r²SCAN gives double perovskite Ba2ZnWO6 (on the lattice of Sr2ZnWO6) a calculated minimum direct band gap of 3.633 eV.

HSE06 predicts that Bi2O2Se in I4/mmm (-2.4% uniaxial strain along [100], other dimensions held) has a calculated minimum direct band gap of 2.265 eV, a hole conductivity effective mass (directional harmonic mean) of 0.450 mₑ, an E(ε) − E(0) of 6.290 meV atom⁻¹ and a uniaxial stress (tension positive) of -4.367 GPa. Experiment gives unstrained Bi2O2Se (I4/mmm) a hole mass of 0.3 m_e (single crystal, transverse, ARPES).

PBEsol0 gives cubic Ti6In2O in Fm-3m, no. 225 (remark: doubtful) a calculated minimum direct band gap of 1.097 eV.

LDA (VWN) gives trigonal MnSe in P-3m1, no. 164 (+2% biaxial strain in the (0001) plane, other dimensions held) a calculated minimum direct band gap of 1.098 eV. In the lab, MnSe (F-43m) shows a band gap of 3.4 eV (film).

PBEsol gives Cs2PbF2Br2Cl2 in Fmmm a calculated minimum direct band gap of 1.231 eV.

HSE06 gives monoclinic LiCdInSe3 in Cm, no. 8 (+3% biaxial strain in the (010) plane) a calculated minimum direct band gap of 1.843 eV, a hole conductivity effective mass (directional harmonic mean) of 0.470 mₑ, an E(ε) − E(0) of 9.873 meV atom⁻¹ and a mean in-plane stress (negative in compression) of 1.889 GPa.

r²SCAN gives monoclinic ordered In0.5Ga0.5BAs2 in Cm, no. 8 a calculated minimum direct band gap of 0.418 eV.

HSE06 predicts that triclinic BaNa2SiS3Se in P1, no. 1 has a calculated minimum direct band gap of 3.755 eV and a median optical transition energy of 7.563 eV.

GW (G0W0@PBEsol) predicts that tetragonal SrSc2ZrO6 in P4/mmm, no. 123 has a calculated minimum direct band gap of 2.511 eV.

PBEsol predicts that tetragonal ScPb2TaO6 in P4/mbm, no. 127 (-3% uniaxial strain along [100]) has a calculated minimum direct band gap of 1.709 eV.

TPSSh predicts that CdZn4Se5 in I-4m2 (on the lattice of PbZn4Se5) has a calculated minimum direct band gap of 1.575 eV. Measurements on Cd0.2Zn0.8Se (alloy, zincblende, F-43m) find a band gap of 2.37 eV (film, 300 K, spectroscopic ellipsometry).

optB88-vdW predicts that antifluorite Rb2O in Fm-3m, no. 225 has a calculated minimum direct band gap of 2.208 eV.

RS-DDH predicts that triclinic C6H4F4Br2P2 in P-1, no. 2 has a calculated minimum direct band gap of 5.258 eV.

HSE06 predicts that AlN in Fm-3m (-3% uniaxial strain along [110]) has a calculated minimum direct band gap of 7.487 eV, a hole conductivity effective mass (directional harmonic mean) of 0.557 mₑ, an E(ε) − E(0) of 14.71 meV atom⁻¹ and a uniaxial stress (tension positive) of -19.65 GPa. In experiments on AlN (F-43m), the smallest direct gap is 5.93 eV (film, spectroscopic ellipsometry).

HSE06+D3 predicts that nitronium nitrate (N2O5) in P63/mmc (at 0.5 GPa) has a calculated minimum direct band gap of 3.128 eV.

B1WC predicts that orthorhombic Ag2SbAlSe4 in Ama2, no. 40 has a calculated minimum direct band gap of 1.021 eV.

DD-RSH-CAM gives rhombohedral CB4Cl6O in R3m, no. 160 (+1.5% shear strain between [0001] and [11-20]) a calculated minimum direct band gap of 7.790 eV.

HSE06 predicts that rhombohedral SrLa2PbO6 in R-3, no. 148 (on the lattice of CaLa2PbO6) has a calculated minimum direct band gap of 5.095 eV and a median optical transition energy of 9.985 eV.

LDA gives trigonal NaLiZnO2 in P3m1, no. 156 (-1.2% uniaxial strain along [0001]) a calculated minimum direct band gap of 1.867 eV.

BLYP+D3 gives orthorhombic Au2CdSiS2Se2 in Fmm2, no. 42 (remark: doubtful: the gap is so narrow that the bands may be crossed or inverted) a calculated minimum direct band gap of 0.205 eV.

r²SCAN predicts that MgCd2Te3 in Cc (+0.5% uniaxial strain along [010]) has a calculated minimum direct band gap of 1.755 eV.

r2SCAN+D3(BJ) predicts that ScTaS4 in P2/m has a calculated minimum direct band gap of 0.435 eV.

PBE0 predicts that rhombohedral ordered Cd0.5Zn0.5S0.75Te0.25 in R3m, no. 160 has a calculated minimum direct band gap of 1.187 eV.

PBEsol+U predicts that stannite Ag2ZnSnS4 has a calculated minimum direct band gap of 0.175 eV.